Simulation summary

Q: What does r²SCAN give for Ag9Li (space group Pmmm)?
A: The formation energy is 0.0 eV per atom.

In the lab, HgS (F-43m) shows a volume of 25.05 Å³/atom (diffraction).
Q: What does AM05 give for β-mercuric sulfide (space group F-43m)?
A: The volume is 26 Å³ per atom.

Experimentally, C11H8BrN3O (P-1) at ambient pressure has a volume of 10.93 Å³/atom (173 K, diffraction).
Task: estimate the r2SCAN+D3(BJ) result for C11H8BrN3O (space group P-1) (at 3 GPa).
Answer: volume 9 Å³ per atom

Q: What does SevenNet-l3i5 (machine-learned potential) give for Sr2Pt3AuGa4 (space group P-4m2)?
A: The volume is 21 Å³ per atom.